We ran DFT (r2SCAN) on the sodium gold oxide Na3AuO (Pm-3m) and found that its cell volume per atom is 18.7 Å3/atom. We ran r2SCAN+rVV10 on LaMg3Ir (P21/m) and found that its cell volume per atom is 23.1 Å3/atom. When Sc2CoZn intermetallic (Fm-3m) is calculated with DFT (r2SCAN), the cell volume per atom is 17.1 Å3/atom. When CuNb4Te2Se6 (C2/m) is calculated with r2SCAN+D4, the cell volume per atom is 22.2 Å3/atom. We ran r2SCANh on Al7SbTe16O44 (P1) and found that its cell volume per atom is 14.5 Å3/atom. We ran r2SCAN+U on lithiophilite (LiMnPO4) and found that its cell volume per atom is 10.8 Å3/atom. Experimentally, LiMnPO4 (Pnma) has a volume of 10.81 Å³/atom (diffraction). When Y15Bi16NiO48 (P1) is calculated with DFT (r2SCAN), the cell volume per atom is 16.0 Å3/atom. When the yttrium nickel indium germanide Y2NiInGe5 (Amm2) is calculated with DFT (r2SCAN), the cell volume per atom is 20.1 Å3/atom. We ran r2SCAN+rVV10 on Zn8Te7Se (F-43m) and found that its cell volume per atom is 27.4 Å3/atom. When PbBiFeTiO6 (Imm2) is calculated with r2SCAN+U, the cell volume per atom is 13.4 Å3/atom. When Zr2Mo3Ir intermetallic (P63/mmc) is calculated with DFT (r2SCAN), the cell volume per atom is 17.7 Å3/atom. We ran DFT-PBEsol on double perovskite Ba2MgWO6 (Fm-3m) and found that its cell volume per atom is 13.1 Å3/atom. When Ba2MgWO6 (Fm-3m) is measured, the volume is 13.35 Å³/atom (diffraction).